{"formula": "half-Heusler copper manganese antimonide", "xc": "r²SCAN", "atomic volume [Å3/atom]": 18.8}
{"formula": "L10 PtZn", "sg": "P4/mmm", "case": "(102) surface", "xc": "PBE", "surface energy σ [J m⁻²]": 1.46}
{"formula": "KYNi4As4", "sg": "P4/mmm", "xc": "r²SCAN", "net spin moment [μB per atom]": 0.00}
{"formula": "GaIn3Sb4 deformed to −0.7% strain", "xc": "PBEsol", "mixing energy relative to the binary end members [meV atom⁻¹]": 10.3}
{"formula": "LaMgPd2", "sg": "Fm-3m", "xc": "r²SCAN", "net spin moment [μB per atom]": 0.00}
{"formula": "YOBr (yttrium oxybromide)", "sg": "R-3m", "xc": "r²SCAN", "atomic volume [Å3/atom]": 21.6}
{"formula": "LaThN2", "sg": "I41/amd", "case": "temperature: 2400", "xc": "PET-MAD", "average coefficient of linear thermal expansion between 300 K and 2400 K from MD simulations using a universal machine-learning potential [10⁻⁶/K]": 11.3, "axial CTE anisotropy α_max − α_min (300–2400 K, universal MLIP MD) [10⁻⁶/K]": 1.1}
{"formula": "Cl–Si(O)(O)–Si–OH dimers at +0.5% strain", "xc": "PBE", "strain plus steric repulsion energy [eV per dimer]": 0.88, "ionisation potential [eV]": 5.05}
{"formula": "NaSr3TaO6", "sg": "R-3c", "xc": "r2SCAN (on a learned potential's structures, which DFT didn't relax again where its forces were small, with any size correction from that potential's own relaxations)", "migration energy E_m for 3D diffusion of H_i [eV]": 0.84}
{"formula": "NbZnGa", "sg": "I41/amd", "case": "(001) surface", "xc": "learned potential, on a structure that it relaxed and DFT didn't", "MLIP adsorption energy E_ads of H at the MLIP-relaxed geometry [eV]": -0.26, "MLIP adsorption energy E_ads of N at the MLIP-relaxed geometry [eV]": -1.04, "E_ads(H) − E_ads(N) (MLIP relaxation and energies) [eV]": 0.79}
{"formula": "Zr3Hg", "sg": "Pm-3m", "xc": "r²SCAN", "atomic volume [Å3/atom]": 21.7, "experimental value": "Zr3Hg (Pm-3n): volume 21.48 Å³/atom (diffraction)"}
{"formula": "ZrIn3", "sg": "I4/mmm", "xc": "r²SCAN", "E_f [eV atom⁻¹]": -0.34}
{"formula": "NaNi2MnO6", "sg": "C2", "xc": "r2SCAN+U", "E_f [eV atom⁻¹]": -1.36}
{"formula": "Cu6Ga4S9", "sg": "P1", "xc": "LDA", "net spin moment [μB per atom]": 0.00}
{"formula": "KPd2Ag", "sg": "R-3m", "xc": "r²SCAN", "volumetric mass density [g cm⁻³]": 7.39, "cohesive energy per atom [eV atom⁻¹]": 3.03, "density of states at the Fermi level [per eV per atom]": 0.36}
{"formula": "Cd2(SO4)(OH)2", "sg": "C2/c", "xc": "r²SCAN", "volumetric mass density [g cm⁻³]": 4.52, "energy relative to competing phases [meV atom⁻¹]": -32, "cohesive energy per atom [eV atom⁻¹]": 3.83, "experimental value": "density 4.56 g/cm³ (β)"}
{"formula": "NbTe2I2", "sg": "P-1", "xc": "HSE06+D3", "E_f [eV atom⁻¹]": -0.45}
{"formula": "SrBr2 (strontium bromide)", "sg": "Pnma", "xc": "r2SCAN+rVV10", "atomic volume [Å3/atom]": 34.1, "experimental value": "volume 37.65 Å³/atom (diffraction)"}
{"formula": "4H-SiC with aluminum and tin doping concentrations of 10^17.55 and 10^16.2 cm^-3, respectively, grown at 2200 °C and anion share 0.8", "xc": "VASP (PBEsol with hybrid band edges)", "log10 of the hole concentration in cm⁻³": 15.50, "base-10 logarithm of the compensating charge per cubic centimeter": 15.25, "solute supersaturation Δμ [eV]": -0.663}
{"formula": "ordered Ba0.5Sr0.5FeO3", "sg": "P4/mmm", "xc": "r²SCAN", "atomic volume [Å3/atom]": 11.7}
{"formula": "NbAsSe2(0001) slab", "sg": "R-3m", "xc": "r²SCAN", "work function [eV]": 5.59}
{"formula": "ScRuSi", "sg": "Pnma", "xc": "r²SCAN", "E_f [eV atom⁻¹]": -0.94}
{"formula": "LuRhPd2", "sg": "P4/mmm", "xc": "r²SCAN", "volumetric mass density [g cm⁻³]": 12.51, "energy relative to competing phases [meV atom⁻¹]": 74, "cohesive energy per atom [eV atom⁻¹]": 5.23, "density of states at the Fermi level [per eV per atom]": 1.02}
{"formula": "Hg displaced from its lattice site in GaSb at −1% strain", "xc": "PBEsol", "vacancy–interstitial pair formation energy [eV]": 2.73}